We ran r²SCAN on Si8C5Ge3 (space group Cm) (+2.4% uniaxial deformation along [001]) and found that its calculated band gap is 0.00 eV. We ran r²SCAN on famatinite-type Cu3AsSe4 (+3% uniaxial deformation along [100]) and found that its calculated band gap is 0.00 eV. In the lab, unstrained Cu3AsSe4 (I-42m) shows a band gap of 0.88 eV (298 K). We ran HSE on YScTa2O8 (space group Cm) (on the lattice of LaScTa2O8) and found that its calculated band gap is 5.09 eV. When NaCuSe (space group P4/nmm) (-1% uniaxial deformation along [110]) is calculated with DFT-LDA, the calculated band gap is 0.15 eV. When spinel MgRh2O4 (space group Fd-3m) is calculated with r²SCAN, the calculated band gap is 1.59 eV. We ran revPBE on WC-type MoP (+0.8% uniaxial deformation along [0001]) and found that its calculated band gap is 0.00 eV. Experimentally, unstrained MoP (P-6m2) has a band gap of 0 eV (a metal, no gap). When rhombohedral BaTiO3 (space group R3m) (+3% biaxial strain in the (0001) plane) is calculated with PBEsol0, the calculated band gap is 4.69 eV. Measurements on unstrained BaTiO3 (tetragonal, P4mm) find a band gap of 3.3 eV. When YHg (space group Fm-3m) is calculated with r²SCAN, the calculated band gap is 0.00 eV.